At the PBEsol level, trigonal ordered Sn0.25Ge0.75 in P-3m1 (biaxially strained by +4.5% in the (0001) plane) shows a unit-cell edge length a of 4.351 Å, a lattice parameter c of 13.48 Å, a theoretical density of 5.058 g/cc, a mean nearest-neighbor separation of 2.530 Å, a shortest Ge–X distance (X in the first shell) of 2.465 Å and a d_max from Ge to its first coordination shell of 2.662 Å. At the PBE level, Hf2ZrMoO8 in Pmm2 shows a net magnetization of 0.17 μ_B/atom. According to PBEsol, rhombohedral ordered Mg0.5Zn0.5O in R-3m has a calculated direct gap Eg,dir of 2.880 eV. In experiments on Mg0.5Zn0.5O (alloy, P63mc), the band gap is 4.5 eV (film). According to MACE-MPA-0 (machine-learned potential), triclinic As1 Nb1 O4 in P-1 has a cell volume per atom of 14.4 Å3/atom. According to PBE, monoclinic Co1 Fe5 Ni4 in C2/m (shear strain of +6.75% between the [010] and [001] directions) has a net magnetization of 1.71 μ_B/atom. At the RPBE level, monoclinic Ge1 Sn2 Zr3 in Cm shows a near-Fermi-level density of states (DOS, window half-width ≈ 0.2 eV) of 0.418 states/eV per atom. At the PBEsol level, rhombohedral Co1 Cu1 Si4 in R-3m (biaxially strained by +1.5% in the (0001) plane) shows a (0001) out-of-plane strain of -1.187 %. According to PBEsol, HfSi5C6 in P3m1 (remark: doubtful) has a relative permittivity εr (electronic contribution, averaged over directions) of 9.356. According to PBEsol, orthorhombic strontium thiogallate in Cccm (at the lattice parameters of CaGa2S4) has a calculated bandgap of 2.55 eV. As measured, unstrained SrGa2S4 (orthorhombic, Fddd) has a band gap of 4.4 eV. At the LDA level, tetragonal potassium cobalt trifluoride in P4/mmm (at a pressure of 1.5 GPa) shows a near-Fermi-level density of states (DOS, window half-width ≈ 0.4 eV) of 0.715 states/eV per atom and a highest spin magnetic moment among all atomic sites of 2.567 Bohr magnetons. In the lab, KCoF3 (P4/mmm) at ambient pressure shows an ordered moment of 3.33 μB (powder, for Co, neutron diffraction). At the MACE-MPA-0 (machine-learned potential) level, tetragonal Hg3 Mg1 Se1 Te3 in P4/mmm shows a lowest zone-center optical phonon frequency (negative if imaginary) of -101.4 cm⁻¹. According to vdW-DF-cx, klockmannite CuSe in P63/mmc has a cell volume per atom of 20.5 Å3/atom. Measurements on it find a volume of 19.31 Å³/atom (diffraction). According to PBE, a two-dimensional structure of Ga1 In3 S1 Se3 (in-plane εxx = εyy = -1.2%) has a mean nearest-neighbor separation of 2.551 Å, a geometric thickness (center to center of the outermost atoms) of 5.347 Å, a shortest Ga–X distance (X in the first shell) of 2.490 Å and a d_max from Ga to its first coordination shell of 2.667 Å. According to PBEsol, CuAu-type In0.5Ga0.5As (remark: doubtful) has an incompressibility of 66 GPa. At the WC level, K5AuO2I2 in Pbam shows a cell volume per atom of 27.3 Å3/atom. In the lab, it shows a volume of 27.84 Å³/atom (diffraction). At the r2SCAN level, Sn2GeSiO8 in P1 shows a cell volume per atom of 10.2 Å3/atom. According to MS2, cubic H3 Mn1 Na1 in Pm-3m (biaxially strained by +1.5% in the (111) plane) (remark: not the ground state) has a net magnetization of 0.00 μ_B/atom. At the r2SCAN level, hexagonal Mo1 N7 W6 in P-6m2 (biaxially strained by +1% in the (11-20) plane) shows a near-Fermi-level density of states (DOS, window half-width ≈ 0.4 eV) of 0.516 states/eV per atom, a strain energy of 4.859 meV/atom and an average in-plane stress (tensile positive) of 7.573 GPa. At the PBEsol level, MgZn3O4 in P3m1 (-2.4% biaxial strain in the (0001) plane) shows an effective mass of electrons of 0.20 m_e. At the LDA level, a two-dimensional structure of ordered ZrS0.5Se1.5 shows an effective mass of electrons of 0.31 m_e. At the r2SCAN level, monoclinic Al1 As3 Ga3 P1 in Cm (biaxially strained by +0.8% in the (010) plane) shows an effective mass of electrons of 0.10 m_e. At the PBEsol level, orthorhombic Ni3 Pd2 Pt3 in Pmmm (at the lattice parameters of Fe2Pt3Ni3) shows a mean nearest-neighbor separation of 2.554 Å and an average distance from the Pd site to its 12 nearest neighbors of 2.611 Å. At the PET-OMat-S (machine-learned potential) level, A15 Zr3Au (biaxially strained by +1% in the (110) plane) shows a cell volume per atom of 21.4 Å3/atom. As measured, unstrained Zr3Au (Pm-3n) has a volume of 20.64 Å³/atom (diffraction). At the HSE06@PBE level, rhombohedral B1 Be2 F2 K1 O3 in R32 (under uniaxial strain of +0.8% in the [11-20] direction) shows a calculated direct gap Eg,dir of 8.032 eV. Experimentally, unstrained B1 Be2 F2 K1 O3 (R32) has an optical gap of 8.43 eV (UV absorption edge).